GeO2 [I41/amd] was studied in SevenNet-l3i5 (machine-learned potential), where its volume per atom equals 10.9 Å3/atom. Measurements on GeO2 (P42/mnm) find a volume of 9.21 Å³/atom (diffraction).
Within DFT-PBEsol, K5Cd2As3 (potassium cadmium arsenide) [I4/mmm, tetragonal] is found to have a volume per atom of 29.5 Å3/atom.
alpha-ThSi2-type LaSi2 was studied in PET-MAD-S 1.6 (machine-learned potential), where its volume per atom equals 21.5 Å3/atom.
Within DFT (r2SCAN), Hf3W3C5 (hafnium tungsten carbide) [Cm, monoclinic] ((001) in-plane biaxial strain of +1%) is found to have a maximum distance from W to its first-shell neighbors of 2.253 angstrom and a strain perpendicular to the (001) plane of -0.629 %.